Computed values

| crystal | space group | system | theory | remark | result | measured |
|---|---|---|---|---|---|---|
| SnGe3Se4 | Cm | - | HSE06 | - | calculated VBM–CBM gap 1.50 eV | - |
| lead molybdenum fluoride (PbMoF$_6$) | R-3 | - | optB86b-vdW | doubtful: it includes the strain energy of another functional's geometry | ΔH$_f$ -2.46 eV atom⁻¹ | - |
| Sc2 Se1 Te1 | P-6m2 | +1.5% uniaxial strain along [0001] | WC | - | electronic density of states near the Fermi level (within about 0.2 eV) 0.748 states/eV per atom; Fermi velocity averaged over the Fermi surface 2.850 10⁵ m/s | - |
| potassium beryllium antimonide (KBeSb) | P6$_3$/mmc | - | HSE06 | - | calculated lowest direct band-gap energy E$_{dir}$ 1.684 eV | - |
| RuPt2NiAl4 | Cmmm | - | PBEsol | without LO-TO splitting | highest optical phonon frequency at Γ 405 cm-1 | - |
| S1 Si1 | Cmc2$_1$ | +3% biaxial strain in the (010) plane, other dimensions held | r2SCAN+D3(BJ) | - | lowest optical phonon frequency at Γ (imaginary shown as negative) 46.02 cm-1 | - |
| As3 P1 Sc4 | Cmmm | -1.5% uniaxial strain along [010] | r2SCAN+SOC | - | electronic density of states near the Fermi level (within about 0.2 eV) 0.107 states/eV per atom; ΔE vs. the undeformed cell 3.016 meV per atom; applied uniaxial stress (σ > 0 for tension) -3.252 GPa | - |
| gallium oxide (Ga$_2$O$_3$) | Pbcn | - | PET-MAD-S 1.6 (machine-learned potential) | - | cell volume per atom 9.4 Å^3/atom | Ga2O3 (C2/m): volume 10.44 Å³/atom (273 K, diffraction) |
| Ga2Al5Sb7 | R3m | - | DD-RSH-CAM+SOC | - | calculated VBM–CBM gap 1.09 eV | - |
| Be1 Cd3 S2 Se2 | R3m | -0.5% biaxial strain in the (10-10) plane | evGW0@r2SCAN | - | calculated lowest direct band-gap energy E$_{dir}$ 2.016 eV | - |
| La$_2$Cu intermetallic | I4/mcm | - | r2SCAN+rVV10 | - | ΔH$_f$ -0.04 eV atom⁻¹ | - |
| Al1 As2 Ga3 Sb2 | Pmm2 | +0.8% biaxial strain in the (100) plane | PBEsol | - | cell volume per atom 25.9 Å^3/atom | - |
| Cd4 Mg1 Se1 Te4 | Imm2 | - | PET-OMat-S (machine-learned potential) | - | bulk modulus B$_0$ 36 GPa | - |
| potassium indium chloride (KInCl$_3$) | R3 | - | MS0 | - | orientationally averaged effective hole mass (harmonic average) 1.403 m_e | - |
| Zr3RuZn2 | P4/mmm | - | HSEsol | - | lowest optical phonon frequency at Γ (imaginary shown as negative) 86.80 cm-1 | - |
| SrLa2Au | P4mm | - | SG4 | - | cell volume per atom 32.5 Å^3/atom | - |